Calculated properties

Q: What does HSE03 give for Ni substituting for Mn (NiMn) in orthorhombic Li3MnO2F2 (Cmmm) (1/4 substitution) (remark: doubtful)?
A: The theoretical largest Eg near the Fermi energy is 2.552 eV.

Q: What does PBEsol give for an isolated sheet of zinc bromide (ZnBr2)?
A: The E_vac − E_VBM is 6.96 eV.

Q: What does rSCAN give for tetragonal Pb2TeS (P4/mmm)?
A: The cell volume per atom is 30.9 A^3/atom.

Task: estimate the HSE06@PBE result for MgCd4ZnSe6 (Pm).
Answer: theoretical bandgap energy 1.84 eV

Task: estimate the rev-vdW-DF2 result for the (111) surface of Ag (Fm-3m) (9.4 Å film).
Answer: E_vac − EF 4.76 eV
Measurements on it find a work function of 4.6 eV (fcc, (111) face, 300 K, UPS secondary electron cutoff).

Q: What does PBE give for a (11-20) slab of bismuth (Bi) (thickness: approx. 14 Å)?
A: The E_vac − EF is 4.01 eV.

Task: estimate the MACE-MPA-0 (machine-learned potential) result for tetragonal CeCu2SiGe (I4mm).
Answer: formation energy per atom -0.54 eV/atom

Q: What does LDA give for trigonal Ga6As5N (P31m) (remark: doubtful: it includes the strain energy of another functional's geometry)?
A: The excess enthalpy over a mechanical mixture of P63mc GaN and P63mc GaAs is 81.22 meV per atom.

Q: What does PBEsol give for a neutral vacancy on the Zr sublattice (VZr) in tetragonal zirconium dioxide (24-atom simulation cell)?
A: The theoretical largest Eg near the Fermi energy is 3.267 eV and the theoretical energy gap between occupied and unoccupied states is 0.157 eV.
As measured, undoped ZrO2 (tetragonal, P42/nmc) has a band gap of 5.8 eV.

Task: estimate the LDA result for a neutral C interstitial in rock-salt HfN (Fm-3m) (32-atom cell, N-rich).
Answer: defect formation enthalpy ΔHf 4.63 eV

Q: What does PBEsol+SOC give for CaF2-type platinum dialuminide?
A: The density of states within about 0.2 eV of the Fermi energy is 0.392 states/eV per atom and the mean Fermi speed is 9.420 10⁵ m/s.

Task: estimate the WC result for orthorhombic Hf3Zr3C2N4 (Amm2).
Answer: theoretical bandgap energy 0.00 eV

Q: What does PET-OMat-S (machine-learned potential) give for hexagonal Co-Ag compound CoAg (P-6m2) (remark: without LO-TO splitting)?
A: The highest Γ-point phonon frequency is 212 1/cm.

Task: estimate the PET-OMAD-S (machine-learned potential) result for rock-salt PbSe (Fm-3m).
Answer: formation energy per atom -0.53 eV/atom
Measurements on PbSe (Fm-3m) find a formation enthalpy of -100 kJ/mol (cubic, 298 K).

Q: What does HSE06@PBE give for a sheet of 2H-WS2 (P63/mmc) (3 layers)?
A: The theoretical Eg^dir is 2.293 eV.
Experiment gives bulk WS2 (P63/mmc) a smallest direct gap of 1.97 eV (spectroscopic ellipsometry).

Q: What does SevenNet-l3i5 (machine-learned potential) give for a neutral Hf-on-Ti antisite in HfTiN2 (P4/mmm) (under +2% of biaxial strain in the (001) plane, 32-atom cell, from the pure elements)?
A: The defect formation enthalpy ΔHf is -0.16 eV.